Calculated properties

formula; symmetry; system; theory; remark; result; experiment
Zn2InPN4; I-4, tetragonal; -; r2SCAN+rVV10; -; mean electron effective mass 0.26 electron masses; -
In6NbSbTe4; C2/m, monoclinic; -; r2SCAN; -; formation energy -0.05 eV per atom; -
YSc3Al4Ge4; Cm, monoclinic; -; r2SCAN; -; volume 18.5 Å³ per atom; -
Ca6HfSe5S3; Fmm2, orthorhombic; -; MACE-MPA-0 (machine-learned potential); -; "shear modulus (Hill average) 30.00 GPa; Young's modulus (Hill average) 73.88 GPa; highest zone-centre vibration of the computed cell 260.4 cm⁻¹; energy of mixing from Ca6HfS8 and Ca6HfSe8 in the Fm-3m structure 3.886 meV/atom; Poisson's ratio (Hill average) 0.231; longitudinal speed of sound in a polycrystal 4.764 km/s"; -
MoAu2Ag; P4/mmm; -; HSE06; doubtful: it includes the strain energy of another functional's geometry; formation energy 0.20 eV per atom; -
Cd2PtAg; P4/mmm, tetragonal; -; r2SCAN; doubtful; mean Fermi velocity 9.864 10⁵ m/s; -
YLuV2Se8; I-4; -; PET-MAD-S 1.6 (machine-learned potential); -; lowest optical phonon at the zone centre (negative if imaginary) 49.24 cm⁻¹; -
Nb3Pt2; I4/mmm; -; HSE06; -; lowest optical phonon at the zone centre (negative if imaginary) 75.89 cm⁻¹; -
BaLi2Se2; I4/mmm, tetragonal; -; HSE06; -; volume 22.9 Å³ per atom; -
NbPt3; I4/mmm, tetragonal; -; PBEsol; -; "density of states within about 0.2 eV of the Fermi level 0.512 states/eV per atom; mean Fermi velocity 4.697 10⁵ m/s; shear modulus (Hill average) 122.2 GPa; Young's modulus (Hill average) 320.7 GPa; elastic constant C11 393.7 GPa; elastic constant C12 230.6 GPa"; -
ordered Ga0.2In0.8As; Cm, monoclinic; -; LDA; -; formation energy -0.22 eV per atom; -
barium nickel trioxide; P63mc, hexagonal; -; PBEsol+DMFT; -; "largest lasting moment of a d shell in the paramagnet 0.036 μB; largest instantaneous moment of a d shell 1.182 μB"; -
Ba2TiSnO6; Fm-3m; -; PBEsol; -; volume 13.2 Å³ per atom; -
Si; Ia-3; -; Stillinger-Weber (force field); -; volume 17.9 Å³ per atom; volume = 18.26 Å³/atom (diffraction)
Li2LuAlO4; I-42m, tetragonal; -; PBEsol; doubtful; hole mass (harmonic mean over directions) 2.377 m_e; -
AlB2-type ZrB2; P6/mmm; +6.75% shear strain between [11-20] and [1-100]; HSE06; -; calculated band gap 0.00 eV; -
NbTaAl; Imma; on the lattice of NbWAl; PET-OMat-S (machine-learned potential); -; lowest optical phonon at the zone centre (negative if imaginary) 40.72 cm⁻¹; -
K2PdH2; I4/mmm; -; PBEsol; -; elastic Debye temperature 229.9 K; -
Be4S3O; P-43m; -; SevenNet-l3i5+D3(BJ) (machine-learned potential); -; volume 11.8 Å³ per atom; -
ordered Rb2S0.5Se0.5; P4/mmm, tetragonal; -0.5% biaxial strain in the (001) plane; r2SCAN; -; "lowest optical phonon at the zone centre (negative if imaginary) 50.03 cm⁻¹; mean electronic relative permittivity 3.048; long-wavelength refractive index (mean over directions) 1.746; birefringence (extraordinary less ordinary index) 0.001"; -
titanium monosulphide; Cmcm, orthorhombic; -; HSE06; -; "density of states within about 0.4 eV of the Fermi level 0.358 states/eV per atom; highest zone-centre vibration of the computed cell 403.9 cm⁻¹"; -
In2AlN2Sb; P3m1, trigonal; -; SCAN+rVV10; doubtful; density of states within about 0.2 eV of the Fermi level 0.227 states/eV per atom; -
ordered In0.25Ga0.75P; P3m1, trigonal; -3.6% biaxial strain in the (10-10) plane, other dimensions held; r2SCAN; -; lowest optical phonon at the zone centre (negative if imaginary) 45.83 cm⁻¹; -
LaIrZn; P-6m2, hexagonal; +1.6% uniaxial strain along [1-100]; PET-MAD-S 1.6 (machine-learned potential); -; volume 21.7 Å³ per atom; -
HfPtSi; F-43m, cubic; +1% uniaxial strain along [001]; PBE0; -; calculated smallest direct gap 3.650 eV; -
Ag2Si; P4/nmm; -; vdW-DF3-opt1; -; lowest optical phonon at the zone centre (negative if imaginary) 23.03 cm⁻¹; -
In3GaSbPAs2; Cm, monoclinic; -; SCAN+rVV10; -; energy of mixing from In3GaP2As2 and In3GaSb2As2 in the Cm structure 30.47 meV/atom; -
Ti4As5; I4/m; -; PBEsol; -; "density of states within about 0.2 eV of the Fermi level 0.445 states/eV per atom; shear modulus (Hill average) 54.47 GPa; Young's modulus (Hill average) 138.1 GPa; elastic constant C11 195.3 GPa; elastic constant C12 57.95 GPa; elastic constant C13 33.22 GPa"; -
MgGaAlS2Te2; P1; -; AK13; -; mean electron effective mass 0.75 electron masses; -
vacancy-ordered double perovskite rubidium chloroplatinate; -; -; CHGNet 0.3.0 (machine-learned potential); -; volume 29.2 Å³ per atom; volume = 26.82 Å³/atom (diffraction)
Hf2ZrTiO8; Imm2, orthorhombic; -; TASK; -; calculated smallest direct gap 3.564 eV; -
InAl2P3; Imm2, orthorhombic; +1.2% biaxial strain in the (001) plane; PBEsol; -; "longest distance from In to its first shell of neighbours 2.554 Å; strain normal to the (001) plane -1.292 %"; -